Benchmark for K3Yb(SO4)3 (Cc)

Volume. Calculations give 15.17 Å³/atom with r²SCAN. Experiment gives 14.90 Å³/atom (diffraction).